DFT results

| crystal | symmetry | case | functional | result | measured |
|---|---|---|---|---|---|
| caesium sulfide | P-3m1, trigonal | - | HSE06+D3 | volume 42.4 Å³/atom | Cs2S (Pnma): volume = 39.93 Å³/atom (diffraction) |
| Bi2Nb3Te5 | I-43m, cubic | - | rev-vdW-DF2 | volume 24.8 Å³/atom | - |
| In(SeO3)Cl | Pnma, orthorhombic | - | r2SCAN+rVV10 | formation energy -1.28 eV/atom | - |
| rock-salt quicklime | - | - | HSE | calculated least direct gap 5.73 eV | smallest direct gap = 6.88 eV (NaCl type, single crystal, 2 K, direct gap at X point) |
| Cs5SnP3 | P21/c | temperature: 300 | Boltzmann equation in r2SCAN+rVV10 | mean lattice thermal conductivity at 300 K by the Boltzmann equation in r2SCAN 0.26 W/(m K); lattice thermal conductivity in its worst direction at 300 K by the Boltzmann equation in r2SCAN 0.24 W/(m K); ratio of the best direction's lattice thermal conductivity to the worst's at 300 K by the Boltzmann equation in r2SCAN 1.16; mean width of the phonons, as a share of their frequency, in r2SCAN with dispersion forces at 300 K 5.0 %; share of the lattice thermal conductivity that is tunnelling between modes in r2SCAN with dispersion forces at 300 K 51 % | - |
| Co3IrGa4 | Im-3m | - | GGA-PBEsol | bulk modulus 209 GPa | - |
| YZr4C4O | I4/m, tetragonal | - | r²SCAN | net magnetic moment 0.00 μB/atom | - |
| Li3AgH4 | Pmn21, orthorhombic | - | HSE06+D3 | volume 9.2 Å³/atom | - |
| magnesium metatitanate | C2/m, monoclinic | - | r2SCAN+U | calculated least direct gap 3.46 eV | MgTiO3 (R-3): band gap = 3.7 eV (298 K) |
| Pd5Ga4O16 | C2/m, monoclinic | - | r²SCAN | net magnetic moment 0.00 μB/atom | - |
| KCaVO4 | Pna21, orthorhombic | - | HSE | net magnetic moment 0.00 μB/atom | - |
| Co3Si4O10Cl2 | P-1, triclinic | - | r2SCAN+U+rVV10 | formation energy -2.38 eV/atom | - |